Within DFT (PBEsol), Sc4InN5 (C2/m) (-1.6% uniaxial strain along [001]) is found to have a cell length a of 10.54 Å, a unit cell dimension b of 3.207 Å, a unit-cell parameter c of 7.676 Å, a calculated density of 5.328 g/cm3, a mean distance to the closest neighbouring atom of 2.205 Å and a smallest first-neighbour distance of indium of 2.303 Å.

Sb<sub>7</sub>GaAs<sub>8</sub> (Pm) was studied in PBE+D4, where its enthalpy of formation equals 0.00 eV atom⁻¹.

Ba<sub>2</sub>ZnSb<sub>2</sub> (Ibam) (+1% biaxial strain in the (001) plane, other dimensions held) was studied in DFT (PBE), where its ΔE vs. the undeformed cell equals 1.947 meV atom⁻¹ and its mean biaxial stress (tension positive) equals 0.840 GPa.

Within DFT (LDA), NaBiTi<sub>2</sub>O<sub>6</sub> (P4mm) is found to have a cell length a of 5.383 Å, a unit-cell parameter c of 4.033 Å, a calculated density of 6.021 g/cm3, a mean distance to the closest neighbouring atom of 1.953 Å, a smallest first-neighbour distance of sodium of 2.439 Å and a longest Na–neighbour distance in the first coordination sphere of 2.734 Å. Measurements on Na0.5Bi0.5TiO3 (alloy, rhombohedral perovskite, R3c) find a density of 6.01 g/cm³ (ceramic, X-ray density, powder XRD Rietveld).

Within PBE0, InSbSe<sub>2</sub>Te (R3m) (remark: doubtful: the step to a band edge, which was taken from another method's bands, may not hold here) is found to have a theoretical E<sub>gap</sub> of 0.84 eV.

Ni6AuHg (P-6m2) (+2.25% biaxial strain in the (11-20) plane) was studied in PET-OMat-S (machine-learned potential), where its ΔE vs. the undeformed cell equals 9.043 meV atom⁻¹ and its mean biaxial stress (tension positive) equals 5.216 GPa.

Ir3Ni2Si10 (I4/mmm) was studied in LAK, where its volume equals 14.5 Å^3/atom.

TiAsCl (P3m1) (+0.5% biaxial strain in the (0001) plane) was studied in DFT (LDA), where its ΔE vs. the undeformed cell equals 0.426 meV atom⁻¹ and its mean biaxial stress (tension positive) equals 0.691 GPa.

Within DFT (PBE), SnHfSi2Se8 (Pmmm) is found to have a density of states N(E) averaged over approximately E<sub>F</sub> ± 0.4 eV of 0.329 states/eV per atom.

Within DFT (PBE), Zr2NbN3 (P-3m1) (+2.4% biaxial strain in the (11-20) plane) is found to have a density of states N(E) averaged over approximately E<sub>F</sub> ± 0.2 eV of 0.394 states/eV per atom, a ΔE vs. the undeformed cell of 19.62 meV atom⁻¹ and a mean biaxial stress (tension positive) of 11.14 GPa.

Within DFT (PBEsol), Cs<sub>4</sub>Au<sub>6</sub>S<sub>5</sub> (P31m) is found to have a theoretical minimum direct energy gap of 2.268 eV.

WMo₂ReSe₈ (P6̄m2, no. 187) (-1% biaxial strain in the (0001) plane) was studied in PBE+D3(BJ), where its volume equals 19.2 Å^3/atom.

Ba<sub>2</sub>TiSnO<sub>6</sub> (Fm-3m) was studied in DFT (PBE), where its enthalpy of formation equals -2.60 eV atom⁻¹.

nitratine (NaNO<sub>3</sub>) (R-3c) (at 2 GPa) was studied in DFT (PBEsol) (remark: without LO-TO splitting), where its highest optical phonon frequency at Γ equals 1429 cm⁻¹. Measurements on NaNO3 (R-3c) find a highest zone-centre phonon of 1384 cm⁻¹ (powder, film, micro-Raman).

Al2AsSb (P3m1) was studied in DFT (PBEsol), where its enthalpy of formation equals -0.25 eV atom⁻¹.

Within DFT (PBEsol), BaSrTi<sub>2</sub>O<sub>6</sub> (P4mm) (remark: doubtful: it includes the strain energy of another functional's geometry) is found to have an enthalpy of formation of -3.20 eV atom⁻¹.

Within DFT (PBEsol), w-BN (P63mc) (+3% uniaxial strain along [0001]) is found to have a theoretical E<sub>gap</sub> of 4.92 eV. Experimentally, unstrained BN (phase not stated) has a band gap of 6.4 eV (300 K, indirect).

Within SevenNet-0+D3(BJ) (machine-learned potential), Al<sub>8</sub>P<sub>5</sub>As<sub>3</sub> (Pm) is found to have an enthalpy of formation of -0.53 eV atom⁻¹.

Bi<sub>2</sub>FeGaO<sub>6</sub> (R3) was studied in DFT (PBEsol), where its enthalpy of formation equals -1.43 eV atom⁻¹.

CuCrO<sub>2</sub> (C2/m) (at 20 GPa) was studied in HSE03, where its maximum local spin moment equals 2.769 Bohr magnetons. In the lab, CuCrO2 (R-3m) shows an ordered moment of 2.8 μB (for Cr, give or take 0.2, the largest moment of an elliptical helix, at 5 K, by neutron diffraction, on a single crystal).

Within LAK, Ta<sub>3</sub>AlC<sub>2</sub> MAX phase (-1.5% uniaxial strain along [0001]) is found to have a density of states N(E) averaged over approximately E<sub>F</sub> ± 0.4 eV of 0.169 states/eV per atom.

tetragonal zircon BiVO<sub>4</sub> (+2.4% uniaxial strain along [110]) was studied in DFT (PBE), where its hole effective mass (harmonic mean over directions) equals 0.902 m_0, its ΔE vs. the undeformed cell equals 0.955 meV atom⁻¹ and its uniaxial stress (+ tensile, − compressive) equals 0.948 GPa.

GeHf2N4 (Pm) was studied in DFT (PBE), where its theoretical E<sub>gap</sub> equals 1.46 eV.

GeBi2Te4 (I-4m2) was studied in DFT (r2SCAN), where its volume equals 33.6 Å^3/atom. As measured, GeBi2Te4 (R-3m) has a volume of 29.61 Å³/atom (diffraction).